## tantala (010) surface (Pmmn), thickness t = 13.0 Å
HSE06@PBE results
computed direct gap Eg,dir: 3.914 eV
experiment: bulk Ta2O5 (Amm2): band gap = 4.0 eV (powder, diffuse reflectance)

## magnesium metasilicate ilmenite (10-11) surface, thickness t = 8.0 Å
PBE0@PBE results
computed direct gap Eg,dir: 5.589 eV
experiment: bulk MgSiO3 (enstatite, Pbca): band gap = 8.8 eV (300 K, normal-incidence specular reflectance)

## MgZnSe2 (11-20) surface (R3m), thickness t = 6.1 Å
DFT (LDA) results
computed direct gap Eg,dir: 2.173 eV

## beta-silicon nitride (0001) surface, thickness t = 7.3 Å
DFT-HSE06 results
computed direct gap Eg,dir: 3.129 eV
experiment: bulk Si3N4 (cubic spinel, Fd-3m): band gap = 4.8 eV (powder, soft X-ray absorption and emission spectroscopy)

## hexagonal WO3 (P6/mmm), (11-20) surface, 8.7 Å film
DFT-PBEsol results
computed direct gap Eg,dir: 0.687 eV
experiment: bulk WO3 (P21/c): smallest direct gap = 3.5 eV (direct optical gap, photoelectrochemical)

## epsilon-GaTe (P-6m2), sheet, 3 layers
PBE+D3(BJ) results
computed direct gap Eg,dir: 0.968 eV
experiment: GaTe (P63/mmc): smallest direct gap = 1.45 eV (film, optical transmission)

## germanium nitride, thin film exposing the (0001) face, ca. 8 Å thick
HSE06@PBE results
computed direct gap Eg,dir: 1.864 eV

## thallium(I) iodide, thin film exposing the (110) face, thickness ~15 Å, K replacing the outermost Tl atoms
HSE06@PBE results
computed direct gap Eg,dir: 2.792 eV

## TlBS3 (010) surface (P21/c), thickness t = 11.8 Å
DFT (LDA) results
computed direct gap Eg,dir: 1.950 eV

## β-PbO (Pbcm)
HSE06@PBE results
computed direct gap Eg,dir: 3.135 eV
experiment: PbO (P4/nmm): smallest direct gap = 2.84 eV (300 K, optical absorption)

## 1T-hafnium disulfide (P-3m1)
DFT-r2SCAN results
computed direct gap Eg,dir: 2.148 eV

## KAgTe (100) surface (P4/nmm), thickness t = 14.2 Å
DFT-HSE06 results
computed direct gap Eg,dir: 1.628 eV